DFT results

crystal; symmetry; system; measured; functional; result
Ti3AgCu4; Pmm2, no. 25; neutral Ti vacancy (VTi) (next to 2 Ag, 7 Cu and 3 Ti), 32 atoms/cell; -; rev-vdW-DF2; density of states within about 0.4 eV of the Fermi energy 0.860 states/eV per atom
Ta2Si (ditantalum silicide); I4/mcm, no. 140; Li substituting for Si (LiSi), 1-in-8 replacement; -; DFT-HSE06; density of states within about 0.4 eV of the Fermi energy 0.445 states/eV per atom
Fe7CoB4; Amm2, no. 38; -; -; BEEF-vdW; "density of states within about 0.4 eV of the Fermi energy 0.764 states/eV per atom; spin polarisation in the vicinity of the Fermi level -28.01 %; maximum local spin moment 2.192 μB"
Zr3IrNi2Zn3; P-62m, no. 189; (10-10) slab, 12.2 Å slab; -; vdW-DF2; density of states within about 0.2 eV of the Fermi energy 0.842 states/eV per atom
Sn2TiO4; P42/mbc, no. 135; Fe substituting for Ti (FeTi), 1-in-4 replacement; undoped Sn2TiO4 (P42/mbc): band gap 1.5 eV (powder, surface photovoltage spectroscopy); DD-RSH-CAM; "calculated maximum bandgap in the neighbourhood of the Fermi energy 1.480 eV; calculated energy of the lowest unoccupied state relative to the highest occupied state 0.000 eV; total spin moment ms of the cell 6 μB; maximum local spin moment 4.371 μB"
Sr2CaCu3O6; C2/m, no. 12; -; -; DFT-PBEsol; "density of states within about 0.4 eV of the Fermi energy 0.202 states/eV per atom; VRH shear modulus G 70.92 GPa; aggregate Young's modulus Y (VRH) 179.1 GPa; highest phonon frequency at q = 0 for the cell used in the calculation 543.3 cm^-1; mixing energy relative to SrCuO2 and CaCuO2 in the P4/mmm structure 7.913 meV atom⁻¹; VRH Poisson's ratio 0.262"
SrCaZn2Si2; P-3m1, no. 164; neutral Si self-interstitial (Si_i), 24 atoms/cell; -; r2SCAN+SOC; density of states within about 0.4 eV of the Fermi energy 0.312 states/eV per atom
CdSnO3; R3c; -; -; DFT-PBEsol; CBM effective mass 0.15 mₑ
Pd5S2; P-1, no. 2; -; -; AM05; density of states within about 0.4 eV of the Fermi energy 0.614 states/eV per atom
Ti5Zn2Al; I4/mmm; V substituting for Ti (next to 4 Al and 8 Ti), 1 in 20; -; DFT-HSE06; density of states within about 0.4 eV of the Fermi energy 0.702 states/eV per atom
Ba2MoO4; I4/mmm, no. 139; (001) slab, 6.7 Å slab; -; PBEsol+DMFT; calculated VBM–CBM gap 0.00 eV
IrGe4; Ccce; (001) surface, 8.5 Å film; -; DFT-HSE06; density of states within about 0.2 eV of the Fermi energy 0.385 states/eV per atom